Simulation summary

HSEsol run on AgBaAs (P63/mmc) finished: calculated minimum vertical gap between the valence and conduction bands = 0.67 eV, calculated E_gap with SO coupling = 0.60 eV, density = 6.60 g/cc, energy above the convex hull of competing phases = -100 meV/atom
r2SCAN meta-GGA run on GeMoO4 (Cc) finished: net magnetic moment μ = 0.0 Bohr magnetons per atom
r2SCAN meta-GGA run on TaOsC (P3) finished: bulk modulus K = 362 GPa
r2SCAN meta-GGA run on Fe3Mn3Cr2Ti3Zr (P3m1) (remark: the magnetic order is undecided) finished: maximum magnetic moment on an individual atom = 2.36 Bohr magnetons, magnetization = 0.00 T, modulus of the electron spin polarization P(EF) = 0.00 %
HSE06 hybrid DFT run on In2Se3 (R3m) finished: calculated E_gap = 1.3 eV [measured: band gap 1.25 eV (alpha (3R), rhombohedral layered, 300 K, scanning tunnelling spectroscopy)]
r2SCAN+rVV10 run on VMg3N2Se2 (P21) (remark: the magnetic order is undecided) finished: net magnetic moment μ = 0.1 Bohr magnetons per atom
r2SCAN meta-GGA run on MnAcN2 (Pmmn) finished: density = 8.84 g/cc, energy above the convex hull of competing phases = 26 meV/atom, atomisation energy per atom = 5.10 eV/atom, Fermi-level density of states = 0.05 per eV per atom
r2SCAN meta-GGA run on Fe6SnSb (P-6m2) finished: shear modulus G = 51 GPa, elastic modulus (E) = 134 GPa